| Crystal | Space group | Case | experiment | Method | Volume per atom [Å³/atom] |
|---|---|---|---|---|---|
| wurtzite BP | P63mc | at 2 GPa | BP (F-43m) at ambient pressure: volume 11.68 Å³/atom (diffraction) | PBEsol | 11.4 |